DFT results

Q: What does r2SCAN+rVV10 give for monoclinic Pt2SnVSe6 [P21/m, No. 11]?
A: The theoretical electronic band gap is 0.00 eV.

Q: What does HSE06 hybrid DFT give for Sr3La3Al3Ti2ReO18 [P-1]?
A: The ρ is 6.44 g cm⁻³ and the ΔE vs. competing phases is 16 meV/atom.

In experiments on WO2 (P21/c), the formation enthalpy is -589.6 kJ/mol, or -2.037 eV/atom (298 K, Kubaschewski thermochemical tables).
Q: What does r2SCAN+U give for orthorhombic WO2 [Pmna, No. 53]?
A: The formation energy from the elements is -1.82 eV/atom.

Q: What does PET-MAD, harmonic, on a structure that the potential relaxed and DFT didn't give for orthorhombic Zr6Si [Fmmm, No. 69]?
A: The frequency of the softest zone-centre optic mode with a machine-learning interatomic potential (negative when imaginary) is 18 1/cm, the MLIP highest zone-center phonon frequency without the non-analytical correction is 355 1/cm, the lowest cell-doubling zone-boundary phonon frequency (MLIP, imaginary modes shown as negative) is 9 1/cm, the frequency of the most unstable phonon mode with a machine-learned interatomic potential (negative, or 0 if all modes are stable) is 0 1/cm, the maximum phonon frequency (machine-learning potential) is 355 1/cm and the first moment of the normalised phonon DOS from a machine-learned potential is 160 1/cm.

Q: What does r2SCAN meta-GGA give for tetragonal Rb2K2ZrPo4 [I41/acd, No. 142]?
A: The formation energy from the elements is -0.98 eV/atom.

Q: What does r2SCAN meta-GGA give for orthorhombic MnCoB [Pnma, No. 62]?
A: The average volume per atom is 9.5 Å^3/atom.

Q: What does r2SCAN+U give for monoclinic MnFeVF6 [C2, No. 5]?
A: The max. atomic moment is 4.25 μ_B, the magnetisation μ0M is 0.63 T and the min(E_non-FM) − EFM is -11 meV per magnetic atom.

Q: What does HSE06 hybrid DFT give for triclinic KIn3Al4Se8 [P1, No. 1]?
A: The theoretical electronic band gap is 1.76 eV.

Task: estimate the r2SCAN meta-GGA result for the (10-1) surface of Ca2ScSbO6 [P21/c].
Answer: surface energy per unit area 1.47 J m⁻²

Q: What does r2SCAN meta-GGA give for orthorhombic In2NbO3 [Cmcm, No. 63]?
A: The formation energy from the elements is -1.77 eV/atom.

Task: estimate the r2SCAN meta-GGA result for the (001) surface of tetragonal Nb2V5MnSiB4 [I4cm, No. 108] (spin-unpolarized).
Answer: surface energy per unit area 2.80 J m⁻²

Task: estimate the r2SCAN meta-GGA result for monoclinic Ba2Sr2MnFeTaWO12 [Cc, No. 9].
Answer: bulk elastic modulus 124 GPa

Q: What does r2SCAN+U give for the (100) surface of spinel MnFe2O4 [Fd-3m, No. 227]?
A: The surface energy per unit area is 1.29 J m⁻².

Q: What does r2SCAN meta-GGA give for monoclinic MoNi4P [C2/m, No. 12]?
A: The average volume per atom is 11.4 Å^3/atom.

Task: estimate the r2SCAN meta-GGA result for tetragonal Cs2MnInF6 [P42/mmc, No. 131].
Answer: bulk elastic modulus 45 GPa

Q: What does r2SCAN meta-GGA give for the (110) surface of cubic MnCoAs [F-43m, No. 216]?
A: The surface energy per unit area is 1.57 J m⁻².

Q: What does r2SCAN meta-GGA give for tetragonal Fe3Pd4Au [P4/mmm, No. 123]?
A: The theoretical electronic band gap is 0.00 eV.

Q: What does r2SCAN+rVV10 give for monoclinic HfSbPS6 [P21/c, No. 14]?
A: The average volume per atom is 24.2 Å^3/atom.

Task: estimate the r2SCAN meta-GGA result for rhombohedral Ca3Zn2O5 [R-3m, No. 166].
Answer: theoretical minimum direct band gap 2.91 eV

Task: estimate the r2SCAN meta-GGA result for AcFe4Al8 [I4/mmm].
Answer: net magnetization 0.00 μB/atom

Q: What does r2SCAN+rVV10 give for trigonal Li2BaTe2 [P-3m1, No. 164]?
A: The net magnetization is 0.00 μB/atom.

Q: What does r2SCAN meta-GGA give for triclinic Sc2Mn7 [P1, No. 1]?
A: The average volume per atom is 16.4 Å^3/atom.

Task: estimate the r2SCAN+U result for monoclinic Cs4Mn3(AsF6)F9 [P21/m, No. 11].
Answer: theoretical minimum direct band gap 2.56 eV

Task: estimate the r2SCAN+U result for orthorhombic NiIn2O5 [Cmcm, No. 63].
Answer: ρ 6.72 g cm⁻³ and ΔE vs. competing phases 99 meV/atom